| crystal | symmetry | system | functional | computed lowest direct bandgap [eV] | experiment |
|---|---|---|---|---|---|
| Cs5AuSb2 | R-3m | - | HSE06@PBE | 1.740 | - |
| BiSbSe2Te | - | sheet, +1% biaxial strain in its plane | r2SCAN | 1.324 | - |
| TiZrPb₂O₆ | P4/mmm | - | LDA (VWN) | 2.204 | - |
| MoS₂ | - | ultrathin sheet, ε_biax = +4% in plane | HSE06 | 1.796 | - |
| HfO₂ | P4₂/nmc | +2% [001] uniaxial strain, lateral dimensions fixed | HSE06@PBE | 6.585 | unstrained HfO2 (monoclinic, P21/c): smallest direct gap 5.61 eV (powder, 300 K, diffuse reflectance) |
| zincite (ZnO) | - | - | GW (G0W0@PBEsol) | 2.095 | band gap 3.2 eV (wurtzite) |
| ordered Ge₀.₁Si₀.₉ | R3m | cell parameters taken from SnSi₉ | r²SCAN+rVV10 | 1.491 | - |
| SrTi2GeO6 | P4/mmm | - | B3LYP | 3.887 | - |
| Bi₂Se₂Te | - | ultrathin sheet | HSE06@PBE | 1.688 | - |
| MoWS₃Se | P3m1 | (0001) in-plane biaxial strain of -0.75% | WC | 1.330 | - |
| TiZr₂HfS₈ | I4̄2m | - | HSE06 | 1.608 | - |
| zinc-blende BP | F-43m | -4.5% uniaxial strain along [111] | HSE06@PBE | 3.763 | BP (F-43m): smallest direct gap 4.25 eV (film, photo- and electroreflectance) |